silver aluminum disulfide [R-3m] by r²SCAN => cell volume per atom 19.7 Å^3/atom [experiment: AgAlS2 (P3m1): volume 18.14 Å³/atom (diffraction)]